Simulation summary

1. RhPo$_{3}$ (#62): r2SCAN+D4 average volume per atom 29 Å3/atom
2. Ti2V2AlC2N (P63/mmc): r2SCAN average volume per atom 11 Å3/atom
3. RbCa$_{4}$P$_{3}$ (#166): r2SCAN+rVV10 average volume per atom 31 Å3/atom
4. CsPd$_{3}$Bi$_{3}$ (#176): r2SCAN+rVV10 average volume per atom 30 Å3/atom
5. CdAlBO$_{4}$ (#82): r2SCAN average volume per atom 11 Å3/atom
6. YNi$_{4}$B$_{4}$ (#137): r2SCAN average volume per atom 10 Å3/atom
7. BaPdAs$_{2}$ (#63): r2SCAN+rVV10 average volume per atom 26 Å3/atom
8. Li$_{2}$GeO$_{3}$ (lithium metagermanate) (#36): r2SCAN average volume per atom 11 Å3/atom [expt.: volume = 10.66 Å³/atom (diffraction)]